We ran DFT (r2SCAN) on C₈Si₅V₃ (space group P3m1, #156) and found that its calculated bandgap energy is 0.00 eV. When BaPdSb (space group P6₃/mmc, #194) is calculated with PBEsol+SOC, the calculated bandgap energy is 0.00 eV. We ran hybrid DFT (HSE06) on silver indium selenide (AgInSe₂) (space group P4₂/m, #84) (+0.5% uniaxial strain along [100]) and found that its calculated bandgap energy is 3.21 eV. In the lab, unstrained AgInSe2 (chalcopyrite, I-42d) shows a band gap of 1.23 eV (200 K, optical absorption). When GeNbRu (space group P6̄m2, #187) is calculated with DFT-PBEsol, the calculated bandgap energy is 0.00 eV. When Ag3In4Sn (space group P4mm) (on the lattice of Ni3In4Sn) is calculated with DFT-PBEsol, the calculated bandgap energy is 0.00 eV. When ordered InP₀.₈₇₅Sb₀.₁₂₅ (space group P4̄m2, #115) (on the lattice of In8As7Sb) is calculated with GW (G₀W₀@HSE06), the calculated bandgap energy is 0.53 eV. When tellurite (tellurium dioxide) (+1.6% uniaxial strain along [001], other dimensions held) is calculated with DD-r²SCANH, the calculated bandgap energy is 4.18 eV. In the lab, unstrained TeO2 (Pbca) shows an optical gap of 3.7 eV (optical absorption). We ran DFT-PBEsol on AlIn₅P₇Sb (space group R3m, #160) and found that its calculated bandgap energy is 0.00 eV. When Ti2Zn3Rh3 (space group R-3m) is calculated with DFT-PBEsol, the calculated bandgap energy is 0.00 eV. We ran evGW0@r²SCAN on GeBr3 (space group R-3) and found that its calculated bandgap energy is 5.73 eV. We ran hybrid DFT (HSE06) on tin dioxide (SnO₂) (space group Fd3̄m, #227) and found that its calculated bandgap energy is 3.66 eV. Experimentally, SnO2 (rutile, P42/mnm) has a band gap of 3.8 eV (powder, UV-vis-NIR diffuse reflectance). We ran PBE0 on FLuO₃Se (space group P1̄, #2) and found that its calculated bandgap energy is 6.44 eV. We ran AM05 on Cu₂ScSi₂ (space group I4/mmm, #139) (at 16 GPa) and found that its calculated bandgap energy is 0.00 eV. When N₈Ta₅V₃ (space group Amm2, #38) is calculated with r²SCAN+SOC, the calculated bandgap energy is 0.00 eV. We ran hybrid DFT (HSE06) on Al4NP2Sb (space group Pm) and found that its calculated bandgap energy is 0.00 eV. When RuAl2 (space group I4/mmm) (+0.75% biaxial strain in the (100) plane) is calculated with SCAN, the calculated bandgap energy is 0.00 eV. Experimentally, unstrained RuAl2 (Fddd) has a band gap of 0.3 eV (polycrystal, 95% dense, Arrhenius fit of resistivity above 500 K).